1. tetragonal ZrPCl (space group P-4m2), 2 GPa: LDA (remark: doubtful: the gap is so narrow that the bands may be inverted) hole eff. mass (directional harmonic avg.) 0.871 m_0
2. CsCl-type LuIr: PBEsol elastic stiffness constant C12 166.2 GPa, elastic stiffness constant C44 79.40 GPa
3. monoclinic RuPdGe2 (space group P21): r2SCAN (remark: doubtful) density of electronic states g(E) within roughly 0.2 eV on either side of the Fermi level 0.144 states/eV per atom
4. rhombohedral RuPt (space group R-3m): r2SCAN lowest zone-center optical phonon frequency (negative if imaginary) 118.1 cm-1
5. orthorhombic FeBi (space group Cmcm): LAK (remark: not the ground state) calculated energy gap 0.00 eV
6. elpasolite cesium sodium lanthanum chloride (space group Fm-3m): RPBE incompressibility 18 GPa
7. PdNiSi2 (space group Pmc21), -1.6% uniaxial strain along [100]: PBEsol density of electronic states g(E) within roughly 0.2 eV on either side of the Fermi level 0.283 states/eV per atom, axial stress under uniaxial loading (tensile positive) -1.483 GPa
8. EuNi9Si4 (space group I4/mcm): PBE+U maximum atom-resolved spin moment 6.660 Bohr magnetons
9. cubic CuZr (space group Pm-3m), under biaxial strain of -1% in the (111) plane: PET-MAD-S 1.6 (machine-learned potential) total energy per atom referenced to zero strain 1.582 meV per atom, average in-plane stress (tensile positive) -1.453 GPa
10. WMoO6, sheet, +2.4% biaxial strain in its plane: LDA calculated lowest direct band-gap energy E_dir 2.649 eV
11. rhombohedral BTO, under biaxial strain of +1.6% in the (10-10) plane: RPBE conduction-band effective mass 1.27 m_0 [experiment: BaTiO3 (P4mm): electron mass = 6.5 m_e (n-type)]
12. In3GaS6 (space group R3), -1.5% biaxial strain in the (0001) plane: PBEsol conduction-band effective mass 0.08 m_0
13. ferrite (iron): PBEsol density of electronic states g(E) within roughly 0.2 eV on either side of the Fermi level 0.972 states/eV per atom, average electron speed at the Fermi level 3.924 10⁵ m/s, spin polarisation in the vicinity of the Fermi level 46.52 %, maximum atom-resolved spin moment 2.244 Bohr magnetons [experiment: ordered moment = 2.2 μB (for Fe, polarized neutron diffraction)]
14. tetragonal MnFePtNi9 (space group P4mm): PBE ΔE_f -0.09 eV/atom
15. NiCO3 (space group R-3c): RPBE+U (remark: not the ground state) maximum atom-resolved spin moment 1.851 Bohr magnetons [experiment: ordered moment = 1.9 μB (for Ni, at 4.5 K, by neutron diffraction, on a powder)]
16. Ca4Al2TaNbO12 (space group I4/mmm): PBEsol (remark: doubtful) conduction-band effective mass 0.40 m_0